{"formula": "Sr7CaAs4", "sg": "C2/m", "xc": "GGA-PBEsol", "average volume per atom [Å³ per atom]": 31}
{"formula": "Y2C3N6", "sg": "C2/m", "xc": "r²SCAN", "remark": "without LO-TO splitting", "top zone-centre optical mode [cm^-1]": 2105}
{"formula": "ordered Cd₀.₈Zn₀.₂Te", "sg": "Imm2", "xc": "GGA-PBEsol", "remark": "doubtful", "direction-averaged optical dielectric constant": 9.090, "average lattice thermal conductivity at 300 K [W/mK]": 4.418, "average κL at 300 K (isotopically pure) [W/mK]": 4.479, "directionally averaged long-wavelength refractive index": 3.015}
{"formula": "Ca₂OS", "sg": "R-3m", "xc": "MS1", "electron effective mass m* [m₀]": 0.51}
{"formula": "GaRhF₆ (gallium rhodium fluoride)", "sg": "R-3", "xc": "rev-vdW-DF2", "average volume per atom [Å³ per atom]": 12}
{"formula": "Ba₂ZnSeO₆", "sg": "Fm-3m", "xc": "GGA-PBEsol", "E_f [eV per atom]": -1.8}
{"formula": "Tl₂CaGeS₄", "sg": "I-42m", "xc": "evGW0@PBEsol", "computed smallest valence-to-conduction band gap at the same k-point [eV]": 1.978}
{"formula": "BaCuTe₂ (barium copper telluride)", "sg": "I-4m2", "xc": "SCAN+rVV10", "average volume per atom [Å³ per atom]": 30}
{"formula": "ScCu2In", "sg": "Fm-3m", "case": "on the lattice of GdCu2In", "xc": "GGA-PBEsol", "remark": "without LO-TO splitting", "top zone-centre optical mode [cm^-1]": 187}
{"formula": "Rb2CsKAg4S4", "sg": "C2/m", "case": "-1% biaxial strain in the (100) plane", "xc": "TASK", "computed smallest valence-to-conduction band gap at the same k-point [eV]": 1.655}
{"formula": "MgZnO2", "sg": "P4/mmm", "case": "at 10 GPa", "xc": "DD-r2SCANH", "computed band gap [eV]": 4.9, "measured": "MgZnO2 (alloy, P63mc): band gap = 4.5 eV (film)"}
{"formula": "BaCaCdP2", "sg": "Cmc21", "xc": "PET-MAD-S 1.6 (machine-learned potential)", "min. optical phonon freq. at Γ (imag. as negative) [cm^-1]": 62.27, "average lattice thermal conductivity at 300 K [W/mK]": 2.472, "average κL at 300 K (isotopically pure) [W/mK]": 2.489}